Computed values

ZnAsF5 in No. 15, F-site vacancy, Wyckoff site 8f, x = 0.22, y = 0.42, z = 0.46, optimal growth conditions for forming this defect | r²SCAN with HSE06 band edges (remark: further charges may be stable) | formation energy with Fermi level in mid gap 0.39 eV
(001)-oriented ZnSnP2 surface in No. 115, terminated by half a plane of Zn over P, from the bulk band edges | r2SCAN | ionization energy 4.83 eV; vs measured: ZnSnP2 (I-42d): ionisation energy 5.2 eV
Ga7BN8 in No. 8, Ga antisite on the N site, 4b site (0.08, 0.28, 0.53), under growth conditions most favorable to the defect | r²SCAN with HSE06 band edges (remark: further charges may be stable) | formation energy with Fermi level in mid gap 3.90 eV
(101)-oriented Rh2VSn surface in No. 139, terminated by Rh over Sn | r2SCAN | work function 4.07 eV
Pr5Si2O8(SeO3)3F in No. 2, N atom occupying an O lattice site, 2i site at (0.36, 0.67, 0.09), under the growth conditions most favorable for the defect | r²SCAN with HSE06 band edges | formation energy with Fermi level in mid gap 3.13 eV
BaYAgSe3 in No. 63, La atom occupying a Ba lattice site, at the defect's most favorable μ limit | r²SCAN+rVV10 with HSE06 band edges | formation energy with Fermi level at valence band top (charge +1) -0.35 eV | formation energy with Fermi level at valence band top (charge 0) 1.68 eV
Sr8Co8O23 in I4mm, neutral Co vacancy, site 4b at 0 0.5 0.25, Co-rich | r²SCAN+U | formation energy 4.51 eV
FeRuO4 in P21/c, (10-1) surface, ending in 2 O over FeRu, from the bulk band edges | r2SCAN | electron affinity 6.64 eV
β-TeO2 in No. 61, N atom occupying an O lattice site, 8c position, (x, y, z) = (0.14, 0.17, 0.97) | r²SCAN+rVV10 with HSE06 band edges | zero phonon line (electron capture at charge 0) 2.30 eV | relaxation energy (electron capture at charge 0) 0.99 eV | mean phonon energy (electron capture at charge 0) 46 meV | lower bound on the Huang Rhys factor (electron capture at charge 0) 21.7 | classical barrier to nonradiative capture (electron capture at charge 0) 0.43 eV | emission peak if radiative (electron capture at charge 0) 1.30 eV
zinc blende SiGe in No. 216, Sb-H pair (Sb_Si–H_i), ordered alloy structure | r2SCAN (remark: Sb_Si–H_i can rearrange into a lower defect) | binding energy (positive if they attract) (Sb_Si(+1) + H_i(+1) → Sb_Si–H_i(+2)) -0.40 eV
ThNI in No. 129, Nd atom occupying a Th lattice site, at the defect's most favorable μ limit | r²SCAN+rVV10 with HSE06 band edges | formation energy with Fermi level in mid gap -0.06 eV
As2Se2S in C2/m, Co on As's site, site 4i at 0.29 0 0.87 | r²SCAN+rVV10 with HSE06 band edges (remark: further charges may be stable) | unpaired electrons (charge 0) 0.00 | unpaired electrons (charge -1) 3 | unpaired electrons (charge -3) 3 | unpaired electrons (charge -4) 0.00
zinc blende ZnS in No. 216, Al-vacancy pair (Al_Zn–V_S) | HSE06 | binding energy (positive if they attract) (Fermi level at the valence band's top) -1.57 eV | binding energy (positive if they attract) (Fermi level at mid-gap) -0.28 eV | binding energy (positive if they attract) (Fermi level at the conduction band's bottom) 0.91 eV | binding energy (positive if they attract) (between neutral defects) 0.49 eV
beta-Si3N4, C-Mg pair (C_Si–Mg_Si) | HSE06 (remark: some electrons of C_Si–Mg_Si(-4) may be the host's own; C_Si–Mg_Si(-4) may not be converged) | net spin moment (charge -4) 0 μB
SrLa2S2F4 in No. 139, S-site vacancy | r²SCAN with HSE06 band edges (remark: further charges may be stable) | emission width at 300 K (hole capture at charge +1) 0.45 eV
(110)-oriented diamond-cubic Ge surface, terminated by Ge over Ge, from the bulk band edges | r2SCAN | ionization energy 4.72 eV; vs measured: Ge (Fd-3m): ionisation energy 4.8 eV (vacuum-cleaved surface)